Calculated properties

| formula | space group | case | functional | remark | result | experiment |
|---|---|---|---|---|---|---|
| (100)-oriented Ga2Ta3 surface | P4/mbm, No. 127 | 10.2 Å thin film | optB88-vdW | doubtful: it includes the strain energy of another functional's geometry | surface energy 2.7 J/m2 | - |
| MgZn2HgSe4 | Pmm2 | - | PBE | - | bulk modulus 50 GPa | - |
| Ge5SiN8 | F-43m, No. 216 | neutral vacant N site (next to 3 Ge and 1 Si), supercell size: 28 atoms | PBEsol | - | mean outward shift of the defect site's first shell of neighbours 0.018 Å; largest shift of a host atom 0.070 Å | - |
| Y3InN4 | Pmmm, No. 47 | - | revPBE | - | volume 15 Å³/atom | - |
| (11-20)-oriented indium(III) fluoride surface | R-3c, No. 167 | 13.5 Å thin film | HSE06@PBE | - | electron affinity 6.3 eV | - |
| Cd4S2SeTe | Pm, No. 6 | - | r2SCAN | - | volume 29 Å³/atom | - |
| (001)-oriented OsSbS surface | P2_1/c, No. 14 | 8.7 Å thin film | PBEsol | - | work function 4.6 eV | - |
| W3S5Se | Cm, No. 8 | Mo-on-W substitution (next to 5 S and 1 Se), 1 of 9 replaced | PBE+D3(BJ) | - | substitution energy -0.2 eV | - |
| FeCo3PtNi3 | P-4m2, No. 115 | - | PET-OMat-S (machine-learned potential) | - | volume 12 Å³/atom | - |
| Sb2Se3 | - | sheet | r2SCAN | - | ionization energy 5.4 eV | - |
| ZrSSe | P-6m2, No. 187 | neutral vacant Se site, supercell size: 24 atoms | GFN1-xTB (tight binding) | doubtful: it relaxed to a cell whose proportions differ from the given one's by over 8% | density of states within about 0.4 eV of the Fermi level 0.647 states/eV per atom | - |
| InBr3 | C2/m | - | r²SCAN+D3(BJ) | - | volume 31 Å³/atom | volume = 30.33 Å³/atom (diffraction) |
| tetragonal barium tin tetrafluoride | - | - | HSE06@PBE | - | calculated smallest direct gap 4.443 eV | - |
| Mg4I5Br3 | Cm | - | r²SCAN+rVV10 | doubtful: it includes the strain energy of another functional's geometry | energy of mixing from MgBr2 and MgI2 in the P-3m1 structure 14.95 meV/atom | - |
| stibnite Sb2S3 | Pnma | sheet, 2 layers | PBE+D3(BJ) | - | ionization energy 5.3 eV | - |
| Au5Sb | R32, No. 155 | - | PBEsol | - | lattice constant a 5.193 Å; lattice constant c 13.96 Å | - |
| Al2InGaTeSe3 | Cm, No. 8 | sheet, 4-layer | PBE+D3(BJ) | - | calculated band gap 1.0 eV | - |
| (11-20)-oriented Al2CS surface | R3m, No. 160 | 6.9 Å thin film | PBEsol+D3(BJ) | doubtful: it includes the strain energy of another functional's geometry | surface energy 1.6 J/m2 | - |
| In3Al2GaN6 | Cm | neutral Al-on-In antisite (site 1 of 2), 36-atom cell | PBEsol | - | mean outward shift of the defect site's first shell of neighbours -0.203 Å; largest shift of a host atom 0.229 Å | - |
| Sn2CGe | Pmn2_1, No. 31 | B-on-C substitution, 1 of 8 replaced | PBEsol | - | density of states within about 0.4 eV of the Fermi level 0.087 states/eV per atom | - |
| Sn2SSeTe2 | P3m1, No. 156 | Sb-on-Te substitution (site 2 of 2), 1 of 8 replaced | PBE+D3(BJ) | - | density of states within about 0.4 eV of the Fermi level 0.468 states/eV per atom | - |
| Zn5Ga | P-6m2, No. 187 | Al-on-Zn substitution (site 2 of 3), dopant: Al, 20% | PBEsol | - | lattice constant a 2.768 Å; lattice constant c 13.74 Å; mean distance from the doped site to its 12 nearest neighbours 2.788 Å; change in volume per atom 3.299 % | - |
| AlGaNP | R3m, No. 160 | neutral vacant P site, supercell size: 28 atoms | AM05 | - | largest spin moment on one atom 0.322 μB | - |
| CoAl3 | R-3m | (11-20) surface, 5.6 Å film | PET-OMat-S (machine-learned potential) | - | surface energy 1.3 J/m2 | - |
| (110)-oriented YPtZn surface | I4mm, No. 107 | 12.4 Å thin film | PBEsol | - | density of states within about 0.2 eV of the Fermi level 0.456 states/eV per atom | - |
| CuCrBr4 | P2/m | sheet, 2 layers | HSE06 | - | net moment 0.5 μB/atom | - |
| V2S3Se | P3m1, No. 156 | - | AM05 | - | density of states within about 0.4 eV of the Fermi level 0.627 states/eV per atom; spin polarisation near the Fermi level -8.65 %; largest spin moment on one atom 0.532 μB | - |
| Zn3Si2GeS9 | - | sheet | rSCAN | - | density of states within about 0.4 eV of the Fermi level 0.210 states/eV per atom | - |
| (001)-oriented yttrium orthoniobate surface | P2/c, No. 13 | 8.0 Å thin film | SevenNet-0 (machine-learned potential) | - | surface energy 0.8 J/m2 | - |
| Mn2FeCoNi12 | I4/mmm, No. 139 | - | PBE+rVV10L | doubtful: it includes the strain energy of another functional's geometry | energy of mixing from MnCoNi6 and MnFeNi6 in the P4/mmm structure 1.523 meV/atom | - |
| aluminium nitride | - | (10-10) film, thickness ~14 Å, Sc replacing the outermost Al atoms | PBE | - | calculated band gap 1.6 eV | - |
| (010)-oriented Sr2PdO3 surface | Immm, No. 71 | 7.9 Å thin film | LDA | - | ionization energy 3.7 eV | - |